orthorhombic SrCuO2, under uniaxial strain of +2% in the [010] direction / PBEsol / density of states within about 0.2 eV of the Fermi energy: 0.735 states/eV per atom / spin polarization near EF: -1.83 % / largest single-site spin moment (m_max): 0.087 μB
CaInNO [Pca21] / PBEsol / ΔHf: -1.4 eV/atom
rhombohedral In1 P1 Se1 Zn1 [R3m, no. 160] / CAM-B3LYP / theoretical minimum direct band gap: 4.276 eV
monoclinic Pt3 Se7 Te1 Ti1 [Cm, no. 8], +0.8% equibiaxial strain in (001) / r2SCAN+D3(BJ) / cell volume per atom: 23 Å³/atom
AlB2-type molybdenum diboride / r2SCAN / a-axis length: 3.020 angstrom / unit-cell edge length c: 3.325 angstrom / volumetric mass density: 7.431 g/cc / mean nearest-neighbour distance: 1.966 angstrom; vs experimental value: a = 3.05, c = 3.113 Å (AlB2 type), density = 7.8 g/cm³ (hexagonal)
tetragonal Br2 Cl4 Cs2 Te1 [I4/mmm, no. 139] / optB88-vdW / theoretical minimum direct band gap: 2.375 eV
LiIn2BiSe2 [I-4m2] / PBEsol / cell volume per atom: 29 Å³/atom
Y4Ag3Zn [P4/mmm], +2% biaxial strain in the (001) plane, other dimensions held / PBEsol / density of states within about 0.2 eV of the Fermi energy: 0.736 states/eV per atom / energy difference ΔE with respect to the unstrained lattice: 8.187 meV atom⁻¹ / mean in-plane stress σ∥ (positive = tensile): 2.931 GPa
C10H8N2O2Te [P-1] / HSE06+D3(BJ) (remark: doubtful) / directionally averaged hole effective mass (harmonic mean): 1.919 mₑ
InSiTe3, sheet, -3% biaxial strain in its plane / GLLB-SC (remark: doubtful) / directionally averaged hole effective mass (harmonic mean): 0.295 mₑ
monoclinic Cd2 Pb1 Rb2 Se4 [C2/m, no. 12], at a pressure of 4 GPa / r2SCAN / cell volume per atom: 28 Å³/atom
trigonal Ga5 In1 P4 Sb2 [P3m1, no. 156] / PBEsol+D3 / cell volume per atom: 24 Å³/atom
triclinic C10H10AuN2Se8 [P-1, no. 2] / r2SCAN+D3(BJ) / ΔHf: 0.1 eV/atom
monoclinic Cd1 Cu2 Se2 Si1 Te2 [C2, no. 5], under uniaxial strain of -1% in the [001] direction / r2SCAN / electron band mass: 0.10 mₑ
TiGaH6 [R-3m] / r2SCAN / θD from the mean sound velocity: 687.3 K
rhodium metal (Rh), +1% equibiaxial strain in (110) / HSE06 / theoretical band gap Eg: 0.0 eV; vs experimental value: unstrained Rh (Fm-3m): band gap = 0 eV (a metal, no gap)
orthorhombic Br1 Hg1 I1 [Cmc21, no. 36], at a pressure of 4 GPa / HSE06+BSE / median energy of optical transitions: 5.054 eV
monoclinic Ag1 O3 Te1 [P21/m, no. 11] / PBEsol+D3(BJ) / theoretical minimum direct band gap: 1.210 eV
TiZr7 [Immm], on the lattice of ScZr7 / PBEsol / density of states within about 0.2 eV of the Fermi energy: 1.179 states/eV per atom
orthorhombic Au3 Cu3 Sn2 [Pmmm, no. 47] / r2SCAN (remark: without LO-TO splitting) / maximum zone-center phonon frequency (no LO-TO splitting): 161 cm^-1
orthorhombic ordered Mg0.75Zn0.25S0.25Te0.25Se0.5 [Amm2, no. 38] / vdW-DF2 / electron band mass: 0.16 mₑ
monoclinic Hf1 Se6 Sn2 [C2/m, no. 12] / r2SCAN+rVV10 / ΔHf: -0.8 eV/atom
trigonal Cd5 Hg1 Se4 Te2 [P3m1, no. 156] / SOGGA / VRH shear modulus G: 13.49 GPa / Hill-averaged Young's modulus: 37.04 GPa / elastic stiffness constant C11: 67.60 GPa / elastic stiffness constant C12: 42.55 GPa / elastic stiffness constant C13: 35.41 GPa / elastic stiffness constant C33: 76.77 GPa
stishovite (SiO2) [P42/mnm] / HSE06 / theoretical minimum direct band gap: 7.780 eV / energy relative to the C2/m phase: -48.45 meV atom⁻¹; vs experimental value: optical gap = 8.75 eV (single crystal, 290 K, optical absorption threshold)
Pd4Pt3 [Imm2] / PBEsol / volumetric mass density: 16.30 g/cc / mean nearest-neighbour distance: 2.739 angstrom / a-axis length: 2.745 angstrom / unit cell dimension b: 3.896 angstrom / unit-cell edge length c: 19.25 angstrom / average distance from the Pd site to its 12 nearest neighbors: 2.749 angstrom
monoclinic Na1 O5 P1 Ti1 [C2/c, no. 15] / HSE06 / average distance from the Ti site to its 6 nearest neighbors: 1.956 angstrom
orthorhombic Ag1 Sc1 Se4 Zr1 [Imma, no. 74] / PET-OMat-S (machine-learned potential) (remark: without LO-TO splitting) / maximum zone-center phonon frequency (no LO-TO splitting): 267 cm^-1
trigonal Al1 O8 Rb1 Se2 [P-3m1, no. 164], at a pressure of 8 GPa / TASK / theoretical band gap Eg: 5.1 eV
orthorhombic Al3 Ni1 Pt2 [Ibam, no. 72] / SevenNet-l3i5 (machine-learned potential) / cell volume per atom: 17 Å³/atom
trigonal C3 Ge1 Pb8 [P3m1, no. 156], +1% equibiaxial strain in (0001) / HSE06 / theoretical band gap Eg: 0.0 eV
orthorhombic tantalum phosphide (TaP) [Cmcm, no. 63], (001)-plane biaxial strain: +2%, cell clamped out of plane / PBEsol / R at 589 nm: 53.48 % / refractive index at 589 nm: 3.509 / imaginary refractive index (589 nm): 3.137 / refractive index at 193 nm: 2.243 / imaginary refractive index (193 nm): 2.544
tetragonal Mo8 Ta1 [I4/mmm, no. 139], at a pressure of 1.5 GPa / r2SCAN / a-axis length: 9.488 angstrom / unit-cell edge length c: 3.165 angstrom / volumetric mass density: 11.05 g/cc / mean nearest-neighbour distance: 2.716 angstrom / shortest Mo–neighbor distance in the first coordination shell: 2.690 angstrom / longest Mo–X distance (X = first-shell neighbor): 2.765 angstrom